Within r²SCAN, ZrInS2 (space group P6_3/mmc) is found to have a volume per atom of 24 Å^3/atom. IrLi3O4 (space group P-1) was studied in r²SCAN (remark: the magnetic order is undecided), where its maximum local moment m_max equals 0.75 Bohr magnetons, its saturation magnetization equals 0.00 T and its FM stabilisation energy against the most favourable competing order equals -1 meV per magnetic atom. Within vdW-DF-cx, SiBO3Cl (space group P-3) is found to have an energy cost of exfoliation per unit area (ΔE_exf) of 12.5 meV/Å². Bi2SeS2 (space group Pnma) was studied in HSE, where its calculated energy gap equals 1.8 eV. Within GGA-PBE, CrVP (space group P4/nmm) (without spin polarization) is found to have a volume per atom of 12 Å^3/atom. As measured, TlBr (Pm-3m) has a volume of 31.52 Å³/atom (diffraction). Within rev-vdW-DF2, TlBr (space group R3m) is found to have a volume per atom of 41 Å^3/atom. Within HSE, SrNa4P2 (space group R-3m) is found to have a calculated direct gap Eg^dir of 1.53 eV. Th2BiO5I (space group P4/nmm) was studied in r2SCAN+rVV10, where its magnetic moment per atom equals 0.0 μB/atom.